First-principles data

Q: What does r2SCAN give for rhombohedral BiNaO6Sc2 [R3]?
A: The lattice constant a is 5.482 Å and the lattice constant c is 14.69 Å.

Task: estimate the LDA result for hexagonal Ge6Mn6Y [P6/mmm].
Answer: density of states within about 0.4 eV of the Fermi level 0.699 states/eV per atom, spin polarisation near the Fermi level 16.17 % and largest spin moment on one atom 1.866 μB
In experiments on it, the ordered moment is 1.98 μB (for Mn, 2 K, neutron diffraction).

Task: estimate the HSEsol result for monoclinic AsBi2TeY4 [P2/m].
Answer: calculated band gap 0.00 eV

Q: What does r2SCAN+SOC give for a (010) slab of orthorhombic C3GeSi4 [Pmc2_1] (film thickness 11.3 Å) (remark: doubtful: it includes the strain energy of another functional's geometry)?
A: The surface energy is 1.57 J/m2.

Task: estimate the HSE06 result for BaSr2RhO5 [Immm].
Answer: calculated band gap 0.00 eV

Task: estimate the HSE12 result for a (010) slab of orthorhombic Ga4ScZr [Imm2] (film thickness 9.8 Å).
Answer: calculated band gap 0.00 eV

Q: What does r2SCAN give for a (10-10) slab of hexagonal Al3Hf3Pd2Rh [P-62m] (film thickness 12.4 Å)?
A: The density of states within about 0.2 eV of the Fermi level is 0.610 states/eV per atom.

Task: estimate the HISS result for a (010) slab of monoclinic AuBaScSe3 [P2_1/m] (film thickness 10.2 Å).
Answer: electron affinity 3.51 eV

Q: What does HSE06 give for a neutral H interstitial defect in orthorhombic ordered Ga0.5Al0.5Sb [C222] (24-atom cell, μi = μi(pure element)) (remark: doubtful: it includes the strain energy of another functional's geometry)?
A: The defect formation energy is 1.76 eV.

Q: What does r2SCAN give for a neutral Pd interstitial in Y4Pd3Cu [Pmm2] (32-atom cell, from the pure elements)?
A: The defect formation energy is -0.18 eV.

Q: What does r2SCAN+SOC give for a substitutional Si impurity at the Ga site in TlSe-type In0.5Ga0.5Te (1 out of 8) (remark: doubtful: it includes the strain energy of another functional's geometry)?
A: The substitution energy is 1.28 eV.

Task: estimate the HSE12s result for Ga8TeSe5S2 [P1].
Answer: calculated widest gap near the Fermi level 1.446 eV and calculated gap between filled and empty levels 1.446 eV